{"formula": "triclinic cesium strontium bromide (CsSrBr₃)", "sg": "#1", "xc": "LDA", "mean electron mass [electron masses]": 0.33}
{"formula": "γ-copper(I) chloride", "xc": "revTPSS", "mean electron mass [electron masses]": 0.22, "lab value": "electron mass 0.43 m_e (experimental value from a literature table)"}
{"formula": "monoclinic Na₃HF₂", "sg": "#12", "case": "+0.8% strain applied along the [100] axis", "xc": "GGA-PBE", "mean electron mass [electron masses]": 1.02}
{"formula": "trigonal Ti₂Si₃C₅", "sg": "#156", "case": "-0.5% strain applied along the [0001] axis", "xc": "GGA-PBE", "remark": "doubtful", "mean electron mass [electron masses]": 0.92}
{"formula": "orthorhombic ordered Ge₁.₅Si₁.₅N₄", "sg": "#44", "case": "+2.25% biaxial strain parallel to (100)", "xc": "GGA-PBE", "mean electron mass [electron masses]": 0.42}
{"formula": "orthorhombic HfSi₂O₆", "sg": "#21", "xc": "mBJ", "mean electron mass [electron masses]": 5.33}
{"formula": "InI", "sg": "Cmcm", "case": "-0.8% uniaxial strain along [010]", "xc": "r2SCAN+D3(BJ)", "mean electron mass [electron masses]": 0.25}
{"formula": "rhombohedral Cu₃ScSe₃", "sg": "#148", "xc": "LDA", "remark": "doubtful: the result may owe much to the strain of another method's geometry", "mean electron mass [electron masses]": 0.22}
{"formula": "monoclinic Ga₃Sc₄BN₈", "sg": "#6", "case": "at 6 GPa", "xc": "GGA-PBE", "mean electron mass [electron masses]": 0.35}
{"formula": "ScIn2AlO6", "sg": "R3", "xc": "GGA-PBE", "mean electron mass [electron masses]": 0.32}
{"formula": "monoclinic CaHBO₃", "sg": "#14", "case": "ε_biax = +2% in the (001) plane, all other strains zero", "xc": "GGA-PBE", "mean electron mass [electron masses]": 0.52}
{"formula": "cubic Hf₂SrBaO₆", "sg": "#225", "xc": "GGA-PBEsol", "mean electron mass [electron masses]": 0.47}